First-principles data

Compound & Space group & System & experiment & Method & Result \\
\hline
MgO$_2$ & No. 205 & -3% biaxial strain in the (001) plane & - & optB88-vdW & energy relative to the unstrained cell 17.51 meV/atom; mean in-plane stress, positive in tension -9.802 GPa \\
LaIrPt & No. 74 & - & - & MACE-MPA-0 (machine-learned potential) & bulk modulus 156 GPa \\
HfGeO$_4$ & No. 47 & - & HfGeO4 (I41/a): bulk modulus 242 GPa & PET-OMat-S (machine-learned potential) & bulk modulus 195 GPa \\
La$_2$Hf$_2$O$_7$ & No. 12 & - & La2Hf2O7 (Fd-3m): band gap 5.6 eV (film, photoconductivity) & LDA+U & calculated band gap 3.9 eV \\
Pb$_3$Ge$_7$ & No. 160 & - & - & DFT-r2SCAN & calculated band gap 0.0 eV \\
HfAlC2 & P4/mmm & -2.4% uniaxial strain along [001] & - & DFT-HSE06 & volume 11 Å³ per atom \\
rhombohedral LaFeO$_3$ & No. 167 & +2.4% biaxial strain in the (0001) plane & unstrained LaFeO3 (Pnma): volume 12.11 Å³/atom (diffraction) & MACE-MPA-0 (machine-learned potential) & volume 13 Å³ per atom \\
Zr$_2$PbGeS$_6$Se$_2$ & No. 8 & +0.5% biaxial strain in the (100) plane & - & DFT (LDA) & calculated smallest direct gap 0.643 eV \\